Computed values

crystal & symmetry & system & theory & energy above the Pourbaix hull at pH = 7 and E = 1.23 V [eV/atom] & mole fraction of constituent elements other than O and H leached or evolved as gas at 1.23 V, pH 7 [%] & volume ratio of oxygen-containing solid products to the parent phase at pH 7 and 1.23 V \\
\hline
In$_3$Se$_4$ & R-3m, No. 166 & pH: 7 & a Pourbaix diagram (r²SCAN+rVV10, with tabulated energies of ions and oxides) & 3.20 & 57 & 1.1 \\